When MgSO4 (I41/amd) is calculated with r2SCAN+rVV10, the volume is 10.0 Å³ per atom. In the lab, MgSO4 (Pnma) shows a volume of 11.30 Å³/atom (4 K, diffraction).

We ran DFT-r2SCAN on Pt₂Ta(001) (I4/mmm) (4.2 Å thick film) and found that its mean distance to the nearest neighbour is 2.785 Å, its distance between the film's outermost nuclei is 2.841 Å and its shortest distance between two atoms is 2.785 Å.

When OsRb₂Cl₄Br₂ (I4/mmm) is calculated with SevenNet-l3i5 (machine-learned potential), the energy of formation is -1.15 eV per atom.

When a neutral Nb vacancy (site 3 of 4) in Nb7Mo (P4/mmm) (32-atom cell, Nb-rich) is calculated with DFT-HSE06 (remark: doubtful: it includes the strain energy of another functional's geometry), the defect formation energy is 3.08 eV.

When Nb₂SnBaO₈ (C2/m) is calculated with DFT-PBEsol (remark: doubtful), the mean electron mass is 2.07 electron masses.

When RbTeS₂ (P1) is calculated with optB88-vdW, the energy of formation is -0.64 eV per atom.

We ran DFT-PBEsol on SrBaO₂ (P4/mmm) and found that its shear modulus (Hill average) is 45.76 GPa, its Young's modulus (Hill average) is 116.2 GPa, its elastic constant C11 is 143.0 GPa, its elastic constant C12 is 59.72 GPa, its elastic constant C13 is 49.27 GPa and its elastic constant C33 is 154.9 GPa.

When an Au dopant on a Zn site (AuZn) in Zn₂TiHf (Fm3̄m) (sublattice concentration 1/16) is calculated with HSEsol, the density of states within about 0.4 eV of the Fermi level is 0.436 states/eV per atom.

When AuPd₃Mg₄ (R3̄m) is calculated with DFT-PBEsol, the volume is 16.0 Å³ per atom.

We ran optB86b-vdW on AuTaHf(100) (P4/nmm) (10.3 Å thick film) and found that its density of states within about 0.2 eV of the Fermi level is 0.864 states/eV per atom.

We ran vdW-DF-cx on L21 InCu₂Zr (remark: doubtful: it includes the strain energy of another functional's geometry) and found that its energy of formation is -0.24 eV per atom.

When a neutral Ge vacancy (next to 2 Si and 2 Sn) in SnSiGe2 (Pm) (32-atom cell) is calculated with DFT (LDA), the theoretical gap between filled and empty levels is 0.000 eV.